{"compound": "Cd3Hg2S4Se", "space_group": "R3m, #160", "method": "Stillinger-Weber (force field)", "elastic modulus C44 [GPa]": 28.86}
{"compound": "GaInS2", "space_group": "R3m, #160", "method": "PET-OMAD-S+D3(BJ) (machine-learned potential)", "elastic modulus C44 [GPa]": 15.89, "Poisson's ratio (Hill)": 0.265}
{"compound": "Cd2HgSeTe2", "space_group": "P3m1, #156", "method": "PET-OMat-S+D3(BJ) (machine-learned potential)", "elastic modulus C44 [GPa]": 9.72, "Poisson's ratio (Hill)": 0.370, "polycrystalline longitudinal sound velocity [km s⁻¹]": 2.986, "transverse sound velocity v_t of the polycrystalline aggregate [km s⁻¹]": 1.357, "θ_D from the mean sound velocity [K]": 142.1}
{"compound": "Ag2CoCu4Rh", "space_group": "P4/nmm, #129", "method": "PET-OMat-S (machine-learned potential)", "elastic modulus C44 [GPa]": 73.47, "maximum phonon frequency at Γ (simulation cell) [cm^-1]": 223.9}
{"compound": "HgZn4S5", "space_group": "R3m", "method": "PET-MAD-S 1.6 (machine-learned potential)", "elastic modulus C44 [GPa]": 23.48, "Poisson's ratio (Hill)": 0.324}
{"compound": "Cs2FI", "space_group": "P4/mbm, #127", "method": "PET-MAD-S 1.6 (machine-learned potential)", "elastic modulus C44 [GPa]": 6.46, "Poisson's ratio (Hill)": 0.278, "polycrystalline longitudinal sound velocity [km s⁻¹]": 2.223, "transverse sound velocity v_t of the polycrystalline aggregate [km s⁻¹]": 1.232, "θ_D from the mean sound velocity [K]": 118.6}
{"compound": "O6SnSr2Zr", "space_group": "P4/mmm, #123", "method": "rigid-ion Morse (force field)", "elastic modulus C44 [GPa]": 79.10, "Poisson's ratio (Hill)": 0.259, "polycrystalline longitudinal sound velocity [km s⁻¹]": 7.181, "transverse sound velocity v_t of the polycrystalline aggregate [km s⁻¹]": 4.097, "θ_D from the mean sound velocity [K]": 563.4}
{"compound": "Cd5Se4Te", "space_group": "I-4m2, #119", "method": "PET-OMAD-S+D3(BJ) (machine-learned potential)", "elastic modulus C44 [GPa]": 18.77, "Poisson's ratio (Hill)": 0.390, "polycrystalline longitudinal sound velocity [km s⁻¹]": 3.453, "transverse sound velocity v_t of the polycrystalline aggregate [km s⁻¹]": 1.467, "θ_D from the mean sound velocity [K]": 162.0}
{"compound": "In2SeS", "space_group": "R3m", "method": "BLYP+D3", "elastic modulus C44 [GPa]": 12.42}
{"compound": "CN2Nb4", "space_group": "I-4m2, #119", "method": "PET-OMat-S (machine-learned potential)", "elastic modulus C44 [GPa]": 99.10}
{"compound": "Al2GeMn2Pb", "space_group": "P4mm, #99", "method": "MACE-MPA-0 (machine-learned potential)", "elastic modulus C44 [GPa]": 40.46, "Poisson's ratio (Hill)": 0.258}
{"compound": "Na2NbO6Ta", "space_group": "R3, #146", "method": "SevenNet-0 (machine-learned potential)", "elastic modulus C44 [GPa]": 40.50, "maximum phonon frequency at Γ (simulation cell) [cm^-1]": 899.4, "Poisson's ratio (Hill)": 0.299, "polycrystalline longitudinal sound velocity [km s⁻¹]": 5.679, "transverse sound velocity v_t of the polycrystalline aggregate [km s⁻¹]": 3.038, "θ_D from the mean sound velocity [K]": 436.6}
{"compound": "C2MoSi", "space_group": "P3m1, #156", "method": "SevenNet-0 (machine-learned potential)", "elastic modulus C44 [GPa]": 29.79, "Poisson's ratio (Hill)": 0.384}
{"compound": "Co7Ir3", "space_group": "P3m1, #156", "method": "SevenNet-l3i5 (machine-learned potential)", "elastic modulus C44 [GPa]": 88.70, "Poisson's ratio (Hill)": 0.317}
{"compound": "BiSbSe2Te", "space_group": "R3m, #160", "method": "PET-OMat-S+D3(BJ) (machine-learned potential)", "elastic modulus C44 [GPa]": 22.56, "maximum phonon frequency at Γ (simulation cell) [cm^-1]": 179.1, "E_mix (ref. BiSbTe3 and BiSbSe3, both R3m) [meV atom⁻¹]": -18.11, "Poisson's ratio (Hill)": 0.281}
{"compound": "Cu9NiPt2", "space_group": "P4/mmm, #123", "method": "EAM (force field)", "elastic modulus C44 [GPa]": 88.03}
{"compound": "AlInS3", "space_group": "R3c, #161", "method": "PET-OMat-S+D3(BJ) (machine-learned potential)", "elastic modulus C44 [GPa]": 28.83, "maximum phonon frequency at Γ (simulation cell) [cm^-1]": 373.2, "Poisson's ratio (Hill)": 0.327, "polycrystalline longitudinal sound velocity [km s⁻¹]": 5.652, "transverse sound velocity v_t of the polycrystalline aggregate [km s⁻¹]": 2.864, "θ_D from the mean sound velocity [K]": 356.6}
{"compound": "GaIn3O8Zn2", "space_group": "R-3m, #166", "method": "MACE-MPA-0+D3(BJ) (machine-learned potential)", "elastic modulus C44 [GPa]": 56.45, "maximum phonon frequency at Γ (simulation cell) [cm^-1]": 594.9, "Poisson's ratio (Hill)": 0.321, "polycrystalline longitudinal sound velocity [km s⁻¹]": 5.940, "transverse sound velocity v_t of the polycrystalline aggregate [km s⁻¹]": 3.051, "θ_D from the mean sound velocity [K]": 439.9}
{"compound": "HfZrGe2O8", "space_group": "I-4m2", "method": "SevenNet-l3i5 (machine-learned potential)", "elastic modulus C44 [GPa]": 79.90, "maximum phonon frequency at Γ (simulation cell) [cm^-1]": 855.7, "Poisson's ratio (Hill)": 0.314, "polycrystalline longitudinal sound velocity [km s⁻¹]": 7.017, "transverse sound velocity v_t of the polycrystalline aggregate [km s⁻¹]": 3.651, "θ_D from the mean sound velocity [K]": 531.3}
{"compound": "GaInSeTe", "space_group": "P3m1, #156", "method": "PBE+D3(BJ)", "elastic modulus C44 [GPa]": 10.09}
{"compound": "thallium gallium telluride", "space_group": "I4/mcm, #140", "method": "PET-OMat-S (machine-learned potential)", "elastic modulus C44 [GPa]": 9.77, "Poisson's ratio (Hill)": 0.265, "polycrystalline longitudinal sound velocity [km s⁻¹]": 2.248, "transverse sound velocity v_t of the polycrystalline aggregate [km s⁻¹]": 1.271, "θ_D from the mean sound velocity [K]": 131.9, "observed": "Debye temperature = 155 K (TlSe type)"}
{"compound": "AlGa3H4Si4Sr4", "space_group": "P3m1, #156", "method": "PET-OMat-S (machine-learned potential)", "elastic modulus C44 [GPa]": 42.55, "maximum phonon frequency at Γ (simulation cell) [cm^-1]": 1240, "E_mix (ref. SrAlSiH and SrGaSiH, both P3m1) [meV atom⁻¹]": 1.226, "Poisson's ratio (Hill)": 0.175, "polycrystalline longitudinal sound velocity [km s⁻¹]": 5.296, "transverse sound velocity v_t of the polycrystalline aggregate [km s⁻¹]": 3.325}
{"compound": "HfN3Zr2", "space_group": "P-3m1, #164", "method": "SevenNet-0 (machine-learned potential)", "elastic modulus C44 [GPa]": 121.3, "Poisson's ratio (Hill)": 0.337, "polycrystalline longitudinal sound velocity [km s⁻¹]": 6.569, "transverse sound velocity v_t of the polycrystalline aggregate [km s⁻¹]": 3.255, "θ_D from the mean sound velocity [K]": 473.8}
{"compound": "rhombohedral LaAlO3", "space_group": "R-3c", "method": "PBEsol", "elastic modulus C44 [GPa]": 100.8, "Poisson's ratio (Hill)": 0.350, "polycrystalline longitudinal sound velocity [km s⁻¹]": 6.560, "transverse sound velocity v_t of the polycrystalline aggregate [km s⁻¹]": 3.151, "θ_D from the mean sound velocity [K]": 477.3, "observed": "C44 = 121 GPa (Brillouin scattering and ultrasound)"}